monoclinic Ga₂B₃N₅ (Cm, monoclinic) (-1.5% (010) biaxial strain) was studied in DFT (PBEsol), where its calculated minimum direct band gap equals 3.733 eV.
NaFeAlH6 (P312) (+1.5% biaxial strain in the (0001) plane) was studied in B3LYP, where its calculated minimum direct band gap equals 3.450 eV.
Within CAM-B3LYP, CaAl2Te4 (I422) is found to have a calculated minimum direct band gap of 4.863 eV.
monoclinic Mg₂PbZnTe₄ (Pm, monoclinic) (uniaxially strained by +1.5% along [100], zero transverse strain) was studied in HSE06 hybrid DFT, where its calculated minimum direct band gap equals 2.085 eV and its median energy of optical transitions equals 4.697 eV.
Within HSE06+D3, As4Te5 (P21/m) (at 1 GPa) is found to have a calculated minimum direct band gap of 1.324 eV.
C24H16 (P21) (at 4 GPa) was studied in HSE06+D3(BJ), where its calculated minimum direct band gap equals 1.076 eV and its m_h* (harmonic average over directions) equals 1.576 m0. Measurements on C24H16 (P21) find an optical gap of 2.21 eV (film, UV-vis absorption onset).
Within DFT-LDA, C10H22Cl4Se2Sn (C2/c) (at 2 GPa) is found to have a calculated minimum direct band gap of 2.776 eV.
LiVSe2 (R3m) (+1.5% biaxial strain in the (0001) plane) was studied in HSE06 hybrid DFT, where its calculated minimum direct band gap equals 0.733 eV, its m_h* (harmonic average over directions) equals 1.163 m0, its ΔE vs. the undeformed cell equals 4.254 meV atom⁻¹ and its average in-plane stress (tensile positive) equals 2.691 GPa.
Within HSE06+D3(BJ), triclinic C₁₀H₆Cl₂N₂O₄ (P1̄, triclinic) (-1% (001) biaxial strain) is found to have a calculated minimum direct band gap of 2.436 eV, a ΔE vs. the undeformed cell of 0.231 meV atom⁻¹ and an average in-plane stress (tensile positive) of -0.273 GPa.
Sn5Ge3O8 (P4mm) was studied in r2SCAN+rVV10, where its calculated minimum direct band gap equals 0.933 eV.
MgZnHg4S6 (Cm) (on the lattice of MgZnHg4Se6) was studied in HSE06 hybrid DFT, where its calculated minimum direct band gap equals 1.021 eV.
monoclinic SrSn₅Te₆ (C2/m, monoclinic) was studied in DFT (PBEsol), where its calculated minimum direct band gap equals 0.283 eV.
orthorhombic MgZn₅O₆ (C222, orthorhombic) (+1.6% (010) biaxial strain) was studied in r2SCAN meta-GGA, where its calculated minimum direct band gap equals 1.496 eV.
Within HSE06 hybrid DFT, tetragonal Zr₂Pd₂InP (I4̄2d, tetragonal) (+2.25% equibiaxial strain in (100), other strain components zero) is found to have a calculated minimum direct band gap of 0.631 eV and a median energy of optical transitions of 2.686 eV.
Within DD-RSH-CAM+SOC, triclinic C₂H₁₈ZnN₂O₁₂S₂ (P1̄, triclinic) (at p = 1 GPa) is found to have a calculated minimum direct band gap of 10.57 eV.
Within HSE06 hybrid DFT, tetragonal CuIn₃Sb₂Se₂ (P4̄m2, tetragonal) is found to have a calculated minimum direct band gap of 0.188 eV.
wurtsalt ZnZrN₂ (P3m1, trigonal) was studied in WC, where its calculated minimum direct band gap equals 2.645 eV.
monoclinic RbTaI₆ (C2/m, monoclinic) was studied in r2SCAN+D3(BJ), where its calculated minimum direct band gap equals 1.126 eV.
trigonal LaLiCdAs₂ (P3m1, trigonal) (-0.75% (0001) biaxial strain) was studied in mTASK, where its calculated minimum direct band gap equals 1.996 eV.
K4Cd4As2BiSb (I4mm) (-3.6% biaxial strain in the (110) plane, other dimensions held) was studied in HSEsol, where its calculated minimum direct band gap equals 0.523 eV.
Within mBJ, hexagonal CdZnSSe (P6₃mc, hexagonal) is found to have a calculated minimum direct band gap of 2.602 eV. Experimentally, Cd0.5Zn0.5S0.5Se0.5 (wurtzite, P63mc) has a band gap of 2.43 eV (film, 300 K, optical transmission).
Within HLE17, tetragonal Ba₃ZnP₂O (P4/mmm, tetragonal) (at p = 1.5 GPa) is found to have a calculated minimum direct band gap of 1.413 eV.
orthorhombic RbAuS₂ (Cmcm, orthorhombic) was studied in DD-r2SCANH, where its calculated minimum direct band gap equals 3.111 eV.
Within HSE06 hybrid DFT, cubic Sr₂ScNbO₆ (Fm3̄m, cubic) is found to have a calculated minimum direct band gap of 4.330 eV.
rhombohedral Sr₂MgAsPO₈ (R3m, rhombohedral) was studied in HSE06 hybrid DFT, where its calculated minimum direct band gap equals 5.627 eV and its median energy of optical transitions equals 12.86 eV.
rhombohedral TlLi₂BiCl₆ (R3̄, rhombohedral) was studied in HSE06 hybrid DFT, where its calculated minimum direct band gap equals 4.281 eV and its m_h* (harmonic average over directions) equals 0.850 m0.
cubic magnesium telluride (MgTe) (F4̄3m, cubic) (at p = 1.5 GPa) was studied in MGGAC, where its calculated minimum direct band gap equals 4.366 eV. Measurements on MgTe (F-43m) at ambient pressure find a band gap of 3.5 eV (quoted in the Experimental column of Table 1).
Within r2SCAN+D3(BJ), triclinic C₁₆H₁₀ZnN₄O₂ (P1̄, triclinic) (uniaxially strained by +2.4% along [100], zero transverse strain) is found to have a calculated minimum direct band gap of 2.706 eV.
Within HLE16, trigonal Al₂TeO₆ (P3̄1m, trigonal) (-1.5% (112̄0) biaxial strain) is found to have a calculated minimum direct band gap of 1.975 eV.
Within MS-B86bl, tetragonal MgTl₂Se₄ (P4̄2m, tetragonal) is found to have a calculated minimum direct band gap of 0.565 eV.
Rb5CuBiSb (R3m) was studied in HSE06 hybrid DFT, where its calculated minimum direct band gap equals 1.106 eV.
Within HSE06 hybrid DFT, BAl6P2As5 (Imm2) (+1% biaxial strain in the (001) plane, other dimensions held) is found to have a calculated minimum direct band gap of 1.451 eV.